Calculated properties

crystal  space group  case  lab value  method  remark  result
YInN<sub>2</sub>  C2/m  C2/m ordered phase  -  HSE06@PBE  -  computed energy gap 1.45 eV
Ag<sub>6</sub>AsPO<sub>8</sub>  P23  at 12 gigapascals  -  DFT-PBE  doubtful  near-Fermi-level density of states (DOS, window half-width ≈ 0.4 eV) 0.075 states/eV per atom
ScCu<sub>2</sub>InO<sub>4</sub>  C2/m  -2.25% (001) biaxial strain  -  B3LYP+D3(BJ)-ATM  -  computed minimum direct energy gap 3.309 eV
Cd<sub>3</sub>SeTe<sub>2</sub>  P3m1  -  -  DFT-HSE06  -  computed energy gap 1.21 eV
shandite (Ni<sub>3</sub>Pb<sub>2</sub>S<sub>2</sub>)  -  +3% (0001) biaxial strain  -  SCAN  doubtful  strain energy 10.36 meV atom⁻¹
Sr2HfTiO6  Amm2  -  -  LDA+U  doubtful  m<sub>e</sub>* 1.79 m₀
Ti<sub>2</sub>Si<sub>2</sub>MoC<sub>5</sub>  R3m  -  -  PET-MAD-S 1.6 (machine-learned potential)  -  lowest q = 0 optical phonon frequency ν<sub>opt</sub> (minus sign if imaginary) 89.75 cm⁻¹
LaSc<sub>2</sub>LuO<sub>6</sub>  R3  -  -  r²SCAN+D3(BJ)-ATM  -  mean atomic volume 12.9 Å^3/atom
AsGa<sub>3</sub>N<sub>4</sub>  P3m1  -  -  PET-OMat-S+D3(BJ) (machine-learned potential)  -  C11 250.5 GPa; C12 103.3 GPa; C13 65.54 GPa; C33 192.4 GPa; C44 -248.1 GPa
WTiO<sub>4</sub>  C2/m  -0.5% (001) biaxial strain  -  DFT-PBE  -  near-Fermi-level density of states (DOS, window half-width ≈ 0.4 eV) 0.180 states/eV per atom; strain energy 0.935 meV atom⁻¹; average in-plane stress (tensile positive) -2.085 GPa
Ta<sub>5</sub>NbC<sub>3</sub>  Cm  -  -  DFT-PBEsol  -  mean atomic volume 13.6 Å^3/atom
La<sub>2</sub>Co<sub>2</sub>Cd  P4/mbm  -  -  DFT-PBE  -  magnetic moment per atom 0.24 μB per atom
spinel MgSc<sub>2</sub>Se<sub>4</sub>  Fd-3m  -  -  DFT-PBEsol  -  mean atomic volume 24.3 Å^3/atom
Ta3V  P2/m  +1.6% biaxial strain in the (001) plane  -  DFT-PBEsol  -  near-Fermi-level density of states (DOS, window half-width ≈ 0.2 eV) 1.482 states/eV per atom; strain energy 6.517 meV atom⁻¹; average in-plane stress (tensile positive) 3.634 GPa
BiRuO<sub>3</sub>  R3m  in the BiAlO<sub>3</sub> lattice  -  DFT-PBE  -  mean NN distance 2.007 angstrom; average distance from the Ru site to its 6 nearest neighbors 1.946 angstrom
MnTi2O4  Fd-3m  -  -  DFT-r2SCAN  -  near-Fermi-level density of states (DOS, window half-width ≈ 0.4 eV) 0.458 states/eV per atom; spin polarization near E<sub>F</sub> -81.87 %; maximum local spin moment 4.331 Bohr magnetons
rock-salt CsCl  -  -  CsCl (Pm-3m): band gap 8.3 eV  GW (G0W0@PBE)  -  computed minimum direct energy gap 7.688 eV
GeSe  -  2D slab, +3.2% in-plane biaxial strain  -  PET-OMAD-S (machine-learned potential)  -  strain energy 14.56 meV atom⁻¹; average in-plane stress σ<sub>2D</sub> (+ tensile, − compressive) 1.637 N/m
Ba<sub>3</sub>SiO  Pm-3m  -  -  SevenNet-l3i5 (machine-learned potential)  -  mean atomic volume 32.0 Å^3/atom
gray antimony (Sb)  -  at 2 gigapascals  Sb (amorphous) at ambient pressure: band gap 0.1 eV  DFT (LDA)  -  computed energy gap 0.00 eV
KLa<sub>2</sub>TaO<sub>6</sub>  P2<sub>1</sub>/c  -  -  DFT-PBEsol  -  density 6.416 g cm⁻³; mean NN distance 2.118 angstrom; lattice parameter along the a axis 5.737 angstrom; length of lattice vector b 6.235 angstrom; lattice constant c 10.22 angstrom; angle between the a and c axes of the conventional cell 122.8 °
B1 RbH  -  -  -  DFT-PBEsol  doubtful; without LO-TO splitting  highest phonon wavenumber at q = 0 (without LO–TO splitting) 431 cm⁻¹
ordered MoSe<sub>0.5</sub>Te<sub>1.5</sub>  P3m1  -  -  GW (G0W0@PBEsol)  -  computed energy gap 0.93 eV
MgHg4S5  I-4  +1.5% uniaxial strain along [110]  -  PET-MAD-S 1.6+D3(BJ) (machine-learned potential)  -  strain energy 0.393 meV atom⁻¹; σ<sub>uniaxial</sub> (tensile > 0) 0.384 GPa
Mo<sub>3</sub>TaCo<sub>12</sub>  R-3m  -  -  DFT-PBE  -  near-Fermi-level density of states (DOS, window half-width ≈ 0.4 eV) 0.907 states/eV per atom
BiSbSe<sub>3</sub>  -  2D slab  -  DFT (LDA)  doubtful: it includes the strain energy of another functional's geometry  formation energy from the elements -0.23 eV/atom
ZnGeO<sub>3</sub>  C2/c  -  -  DFT-PBE  doubtful  orientationally averaged effective hole mass (harmonic average) 6.381 m₀
ordered Mg<sub>0.2</sub>Zn<sub>0.8</sub>S<sub>0.6</sub>Se<sub>0.4</sub>  R3m  -  -  PET-MAD-S 1.6+D3(BJ) (machine-learned potential)  -  incompressibility 68 GPa
ordered Al<sub>0.75</sub>In<sub>0.25</sub>P  P-43m  +0.5% (001) biaxial strain  -  GFN1-xTB (tight binding)  -  mean atomic volume 22.8 Å^3/atom
ordered W<sub>0.5</sub>Mo<sub>0.5</sub>  Cmmm  -  -  PET-OMat-S (machine-learned potential)  -  mean atomic volume 16.0 Å^3/atom
ScVZn<sub>2</sub>  P4/mmm  -  -  DFT-PBEsol  -  magnetic moment per atom 0.39 μB per atom
AsB<sub>3</sub>O<sub>6</sub>  C2  uniaxial ε_[001] = +3%, ε<sub>⊥</sub> = 0  -  DFT (LDA)  -  m<sub>e</sub>* 1.30 m₀